MACE-MPA-0 (machine-learned potential) run on Zr4NiRu intermetallic in I422 finished: V/N = 19 Å^3/atom
LDA run on B2PN in Amm2 finished: V/N = 12 Å^3/atom
HSE06 run on ordered AgGaS0.5Se1.5 in C2 finished: V/N = 24 Å^3/atom
r²SCAN+rVV10 run on monoclinic Ga2Se3, biaxial ε_∥ = +0.8%, (001) plane finished: V/N = 25 Å^3/atom [measured: unstrained Ga2Se3 (Cc): volume = 24.56 Å³/atom (diffraction)]
PBEsol run on YScHf intermetallic in I4mm finished: V/N = 25 Å^3/atom
PBEsol run on SrMgAg in I4/mmm finished: V/N = 28 Å^3/atom
r²SCAN+D3(BJ) run on AgBTe2 in C2/m finished: V/N = 24 Å^3/atom
AM05 run on YSH in P-6m2, biaxial ε_∥ = -0.8%, (11-20) plane finished: V/N = 14 Å^3/atom
PBEsol run on SnAlAgTe2S2 in C2 finished: V/N = 28 Å^3/atom
r²SCAN-L run on Li2CsTeCl in I4mm finished: V/N = 29 Å^3/atom
HSEsol run on BaSrPdZn in R3m finished: V/N = 35 Å^3/atom
vdW-DF3-opt1 run on calcium zirconium selenide (Ca6ZrSe8) in Fm-3m, at 4 GPa finished: V/N = 24 Å^3/atom
r2SCAN run on Y2LuAuZn2 intermetallic in P-3m1 finished: V/N = 22 Å^3/atom
r2SCAN run on ordered Mg0.25Cd0.75Se0.25S0.25Te0.5 in Pm finished: V/N = 30 Å^3/atom
HSE06 run on Ta2Nb4MoW5 intermetallic in Cm finished: V/N = 17 Å^3/atom
r2SCAN run on Ga2BiSbO8 in Cmmm finished: V/N = 11 Å^3/atom
HSE06 run on ordered MnSe0.125Te0.875 in P3m1 (remark: not the ground state) finished: V/N = 32 Å^3/atom
MS1 run on sodium iridium telluride (NaIrTe2) in P6_3/mmc, biaxial ε_∥ = +1.5%, (0001) plane finished: V/N = 26 Å^3/atom
r2SCAN run on Hf2SnSb3 in P-4m2, +0.75% biaxial strain in the (100) plane finished: V/N = 24 Å^3/atom
PBEsol run on lithium niobium oxide (Li3NbO4) in I4/mmm, at 9 GPa finished: V/N = 8 Å^3/atom [measured: Li3NbO4 (C2/m) at ambient pressure: volume = 9.48 Å³/atom (300 K, diffraction)]
BEEF-vdW run on ordered Hf0.75Ti0.25Se1.25Te0.75 in P3m1, at 4 GPa finished: V/N = 25 Å^3/atom
r2SCAN run on ZrTa3O6 in R-3 finished: V/N = 14 Å^3/atom
r²SCAN+rVV10 run on cubic Ba2BiTaO6 in Fm-3m finished: V/N = 16 Å^3/atom
r²SCAN+rVV10+SOC run on Cs2SrF4 in I4/mmm, -0.5% biaxial strain in the (001) plane finished: V/N = 23 Å^3/atom
r2SCAN run on ordered Cd0.2Zn0.8S0.2Se0.8 in Imm2 finished: V/N = 23 Å^3/atom
PET-OMat-S (machine-learned potential) run on GaAl6P7 in R3m finished: V/N = 21 Å^3/atom
PBEsol run on ordered In0.6Ga0.4As0.8P0.2 in Cm finished: V/N = 25 Å^3/atom
LDA run on L21 SnPd2Hf, biaxial ε_∥ = -0.8%, (001) plane finished: V/N = 17 Å^3/atom
rVV10 run on zinc aluminum tin oxide (ZnAl2SnO6) in P-3m1 finished: V/N = 12 Å^3/atom
HSE06 run on VPtO4 in I41md (remark: not the ground state) finished: V/N = 10 Å^3/atom
HSE06+D3 run on C2H6Zn in P2_1/c, at 0.5 GPa finished: V/N = 9 Å^3/atom
r²SCAN+D3(BJ) run on Ti2WAl3 intermetallic in P2/m finished: V/N = 15 Å^3/atom